DFT results

VGaO3 (010) surface (space group Cmcm), 12.1 Å thick film by hybrid DFT (HSE06) (remark: not the ground state) -> maximum local spin moment 1.720 Bohr magnetons
Bi6Sb6O6AsS11 (space group Cmm2) by TM (remark: doubtful) -> maximum local spin moment 0.033 Bohr magnetons
FeF2 (space group C2/m), (110) surface, 12.0 Å film by WC (remark: not the ground state) -> maximum local spin moment 3.715 Bohr magnetons
Ca5MnP4 (010) surface (space group Cm), 8.1 Å thick film by r²SCAN+rVV10 (remark: not the ground state) -> maximum local spin moment 4.054 Bohr magnetons
Na2MnTeO6 (space group R3) by r²SCAN+rVV10 -> maximum local spin moment 2.632 Bohr magnetons
Y2V2O7 (110) surface (space group C2/m), 5.3 Å thick film by DFT (r2SCAN) -> maximum local spin moment 0.803 Bohr magnetons
CrRuFeGe (space group R3m) by rVV10 -> maximum local spin moment 1.970 Bohr magnetons
o-LuFeO3 (100) surface, 8.3 Å thick film by DFT (PBEsol) (remark: doubtful: the result may have an error that comes from the set-up or the analysis) -> maximum local spin moment 2.884 Bohr magnetons
Li8TeSe3O16 (space group P2), V_Li^0 center (site 3 of 5), 28-atom simulation cell by mTASK (remark: doubtful: the cell, or its vacuum, may be too small for this result) -> maximum local spin moment 0.474 Bohr magnetons
KFeF3 (space group Pm-3m) by N12-SX -> maximum local spin moment 3.720 Bohr magnetons; vs observed: ordered moment 4.4 μB (perovskite, for Fe, neutron diffraction)
Zr8Cr2FePt (space group C222) by DFT (r2SCAN) (remark: doubtful) -> maximum local spin moment 2.557 Bohr magnetons
ordered In0.625Al0.375As (space group Pm), V_In^0 center (site 2 of 5), 32-atom simulation cell by MS-B86bl -> maximum local spin moment 0.285 Bohr magnetons
CaVO2 (space group C2/m) by PBEsol+U -> maximum local spin moment 2.357 Bohr magnetons
Na3CrH6 (space group R-3) by optPBE-vdW -> maximum local spin moment 2.839 Bohr magnetons
Cs2NiCl5 (space group I4mm) by DFT (r2SCAN) -> maximum local spin moment 0.851 Bohr magnetons
Li2MgRuO4 (space group P2/m) by DFT (r2SCAN) -> maximum local spin moment 1.262 Bohr magnetons
Li7TaO6 (space group R3), Si_Li center (site 3 of 3), with 3.57% silicon by r²SCAN+rVV10 (remark: doubtful: differences from other cells or methods may come from unequal k-meshes, smearings or other settings) -> maximum local spin moment 0.359 Bohr magnetons
RbMgMnCl6 (100) surface (space group C2), 6.5 Å thick film by r²SCAN+rVV10 -> maximum local spin moment 3.663 Bohr magnetons
BaFe2P2O8 (space group R-3) by GAM -> maximum local spin moment 3.613 Bohr magnetons; vs observed: ordered moment 5 μB (for Fe, powder neutron diffraction)
IrCo8 (001) surface (space group I4/mmm), 3.5 Å thick film by HSEsol -> maximum local spin moment 2.054 Bohr magnetons
R-phase BiFeO3 by DFT (PBEsol) -> maximum local spin moment 3.521 Bohr magnetons; vs observed: ordered moment 3.75 μB (R3c, for Fe)
Mn2GeBr6 (space group C2/m), Cu_Mn center, 1 in every 8 substituted by revM06 (remark: doubtful) -> maximum local spin moment 4.609 Bohr magnetons
YFeF6 (space group Fm-3m) by hybrid DFT (HSE06) -> maximum local spin moment 4.299 Bohr magnetons
VSe5, sheet by HISS -> maximum local spin moment 1.599 Bohr magnetons